First-principles data

1. In2GaAlN4 (010) surface (Cm), film 8.4 angstroms in thickness: DFT-PBE E_vac − E_VBM 5.38 eV
2. Hf2ZrS3Se3, sheet: DFT-r2SCAN E_vac − E_VBM 6.06 eV
3. Na3LiS4 (11-20) surface (P-6m2), film 8.6 angstroms in thickness: HSE06@PBE E_vac − E_VBM 4.80 eV
4. wurtzite ZnO (P63mc), (10-10) surface, 11.2 Å film: DFT-PBEsol E_vac − E_VBM 5.85 eV; vs lab value: ionisation energy 8 eV ((10-10) face)
5. Ba3P4 (010) surface (Fdd2), film 13.8 angstroms in thickness: DFT-PBE E_vac − E_VBM 2.84 eV
6. Pb3Cd2Se5 (010) surface (C2/m), film 12.0 angstroms in thickness: DFT-r2SCAN E_vac − E_VBM 4.80 eV
7. α-Sn (Fd-3m), (110) surface, 9.5 Å film, hydrogen-capped: DFT-r2SCAN E_vac − E_VBM 4.66 eV
8. Ga6Te2SeS3, sheet: DFT-r2SCAN (remark: doubtful) E_vac − E_VBM 6.03 eV
9. SnSSe (P6_3mc), sheet, 1-layer: HSE06@PBE (remark: doubtful) E_vac − E_VBM 6.76 eV
10. Al5P2As3 (100) surface (I-4m2), film 7.9 angstroms in thickness: SCAN E_vac − E_VBM 5.73 eV
11. Pb6S5Se (C2/m), (010) surface, 18.9 Å film: RPBE E_vac − E_VBM 4.01 eV
12. Ge2SiC (11-20) surface (P3m1), film 7.2 angstroms in thickness: DFT-PBEsol E_vac − E_VBM 4.73 eV
13. HfZr3O8 (Immm), (001) surface, 10.4 Å film: DFT-PBE E_vac − E_VBM 6.85 eV
14. Si3GeSn2 (100) surface (Imm2), slab thickness 8.2 Å, H-passivated: revPBE E_vac − E_VBM 4.45 eV
15. PbSnTe2 (010) surface (C2/m), film 4.6 angstroms in thickness: DFT-PBE E_vac − E_VBM 4.51 eV
16. Pt3Se4S2, sheet: PW91 E_vac − E_VBM 5.94 eV
17. CdZnS2 (11-20) surface (R3m), film 7.9 angstroms in thickness: DFT-PBE E_vac − E_VBM 6.07 eV
18. BiScSe2Te (R3m), sheet, 2 layers: optB88-vdW (remark: doubtful) E_vac − E_VBM 6.03 eV
19. BiSbSe3, point defect As_{Bi} in a sheet, 1 of 7 replaced: DFT-PBE E_vac − E_VBM 5.54 eV
20. BiSb3S3Te3, sheet: LAK (remark: doubtful) E_vac − E_VBM 5.43 eV
21. Si2GeSn (R3m), (11-20) surface, 4.1 Å film, hydrogen-capped: DFT-PBEsol E_vac − E_VBM 4.98 eV
22. Bi2Sb2TeSe5, sheet: DFT-PBE E_vac − E_VBM 5.64 eV
23. HfZrS4 (P2/m), sheet, 2L: r2SCAN+D3(BJ)-ATM E_vac − E_VBM 6.73 eV
24. SnGeSe2 (Pmc2_1), sheet, 3L: DFT (LDA) (remark: doubtful) E_vac − E_VBM 5.17 eV